DFT results

compound; symmetry; system; method; result; measured
H12CuSnN2O6; P-1; (100) plane strained biaxially by +3%, remaining dimensions unchanged; r2SCAN+D3(BJ); "nearest-neighbor distance averaged over all atoms 1.092 angstrom; smallest first-neighbour distance of tin 2.055 angstrom; longest Sn bond length in the first coordination shell 2.109 angstrom"; -
PdIrSi; Amm2; fixed PdNiSi cell; DFT-PBEsol; "nearest-neighbor distance averaged over all atoms 2.373 angstrom; mean first-shell distance at the Ir site 2.587 angstrom"; -
HfTi3Si4; Pm; +2% biaxial strain in the (001) plane, other dimensions held; DFT-r2SCAN; "nearest-neighbor distance averaged over all atoms 2.538 angstrom; smallest first-neighbour distance of titanium 2.596 angstrom; longest Ti bond length in the first coordination shell 2.842 angstrom"; -
InAl3B2N6; P3m1; fixed GaAl3B2N6 cell; DFT-PBE; "nearest-neighbor distance averaged over all atoms 1.715 angstrom; mean In-site bond distance (CN = 4) 2.038 angstrom"; -
Cu2InAlO4; Imm2; (100) plane strained biaxially by -3%, remaining dimensions unchanged; DFT-PBEsol; "nearest-neighbor distance averaged over all atoms 1.834 angstrom; smallest first-neighbour distance of indium 2.103 angstrom; longest In bond length in the first coordination shell 2.137 angstrom"; -
B2 AuLu; Pm-3m; -; DFT-PBEsol; "nearest-neighbor distance averaged over all atoms 3.004 angstrom; lattice parameter a 3.469 angstrom; mean Lu-site bond distance (CN = 8) 3.004 angstrom"; a = 3.495 Å (diffraction)
W2Ti2C3Si; P-3m1; +3.6% shear, axes [11-20] and [1-100]; DFT-r2SCAN; "nearest-neighbor distance averaged over all atoms 2.178 angstrom; smallest first-neighbour distance of silicon 2.573 angstrom; longest Si bond length in the first coordination shell 2.673 angstrom"; -
dicalcium nitride hydride; P-3m1; fixed Ca2NF cell; DFT-PBEsol; "nearest-neighbor distance averaged over all atoms 2.426 angstrom; mean H-site bond distance (CN = 6) 2.640 angstrom"; -
K2AuBi; F-43m; fixed Hg2AuBi cell; DFT-r2SCAN; "nearest-neighbor distance averaged over all atoms 3.151 angstrom; mean K-site bond distance (CN = 8) 3.151 angstrom"; -
HfZr2CrF12; R-3m; (0001) plane strained biaxially by +3.6%, remaining dimensions unchanged; DFT-PBEsol; "nearest-neighbor distance averaged over all atoms 2.031 angstrom; smallest first-neighbour distance of chromium 2.288 angstrom; longest Cr bond length in the first coordination shell 2.288 angstrom"; -
delta-molybdenum mononitride; P6_3mc; uniaxially strained by +2% along [0001], zero transverse strain; DFT-PBE; "nearest-neighbor distance averaged over all atoms 2.162 angstrom; smallest first-neighbour distance of molybdenum 2.143 angstrom; longest Mo bond length in the first coordination shell 2.260 angstrom"; -
germanium disulphide; -; 2D sheet, both in-plane lattice constants changed by +0.8%; DFT-PBE; "nearest-neighbor distance averaged over all atoms 2.270 angstrom; separation of the outermost nuclei along the surface normal 2.842 angstrom; smallest first-neighbour distance of sulfur 2.270 angstrom; longest S bond length in the first coordination shell 2.270 angstrom"; -
MoZrSe2Te2; -; 2D sheet; DFT-PBE; "nearest-neighbor distance averaged over all atoms 2.669 angstrom; separation of the outermost nuclei along the surface normal 3.566 angstrom; lattice parameter a 3.647 angstrom; lattice constant b 6.271 angstrom; mean Mo-site bond distance (CN = 6) 2.695 angstrom"; -
TiCrC2; R-3m; (11-20) plane strained biaxially by +1.6%, remaining dimensions unchanged; DFT-PBEsol; "nearest-neighbor distance averaged over all atoms 2.073 angstrom; smallest first-neighbour distance of carbon 2.053 angstrom; longest C bond length in the first coordination shell 2.145 angstrom"; -
calcium gallium sulfide; Cccm; uniaxially strained by +1.5% along [100], zero transverse strain; DFT-PBEsol; "nearest-neighbor distance averaged over all atoms 2.377 angstrom; smallest first-neighbour distance of calcium 2.959 angstrom; longest Ca bond length in the first coordination shell 3.021 angstrom"; -
PbCdI4; P3m1; +3.6% biaxial strain in the (0001) plane, other dimensions held; PBE+D3(BJ); "nearest-neighbor distance averaged over all atoms 3.159 angstrom; smallest first-neighbour distance of lead 3.244 angstrom; longest Pb bond length in the first coordination shell 3.244 angstrom"; -
CZGeSe; I-4; (001) plane strained biaxially by -2.25%, remaining dimensions unchanged; DFT-PBEsol; "nearest-neighbor distance averaged over all atoms 2.356 angstrom; smallest first-neighbour distance of selenium 2.341 angstrom; longest Se bond length in the first coordination shell 2.401 angstrom"; -
CsKH6SnO6; R3; (0001) plane strained biaxially by +3%, remaining dimensions unchanged; DFT-r2SCAN; "nearest-neighbor distance averaged over all atoms 1.304 angstrom; smallest first-neighbour distance of oxygen 0.976 angstrom; longest O bond length in the first coordination shell 0.978 angstrom"; -
LaNdH6; R-3m; uniaxially strained by -3% along [11-20], zero transverse strain; DFT-PBE; "nearest-neighbor distance averaged over all atoms 2.309 angstrom; smallest first-neighbour distance of hydrogen 2.294 angstrom; longest H bond length in the first coordination shell 2.726 angstrom"; -
Ru3MnO8; C2/m; (001) plane strained biaxially by +3%, remaining dimensions unchanged; DFT-PBE; "nearest-neighbor distance averaged over all atoms 1.979 angstrom; smallest first-neighbour distance of oxygen 1.973 angstrom; longest O bond length in the first coordination shell 2.037 angstrom"; -
ZrTaSnSe6; P3m1; uniaxially strained by +1% along [11-20], zero transverse strain; r2SCAN+D3(BJ); "nearest-neighbor distance averaged over all atoms 2.661 angstrom; smallest first-neighbour distance of tantalum 2.634 angstrom; longest Ta bond length in the first coordination shell 2.641 angstrom"; -
WRu2Al; Fm-3m; on the lattice of WFe2Al; DFT-PBE; "nearest-neighbor distance averaged over all atoms 2.534 angstrom; mean Ru-site bond distance (CN = 8) 2.534 angstrom"; -
NiBrI; R3m; (0001) plane strained biaxially by +2%, remaining dimensions unchanged; rev-vdW-DF2; "nearest-neighbor distance averaged over all atoms 2.644 angstrom; smallest first-neighbour distance of nickel 2.619 angstrom; longest Ni bond length in the first coordination shell 2.694 angstrom"; -
cubic Laves phase SrIr2; -; uniaxially strained by -3.6% along [111], zero transverse strain; DFT-PBE; "nearest-neighbor distance averaged over all atoms 2.826 angstrom; smallest first-neighbour distance of strontium 3.129 angstrom; longest Sr bond length in the first coordination shell 3.345 angstrom"; -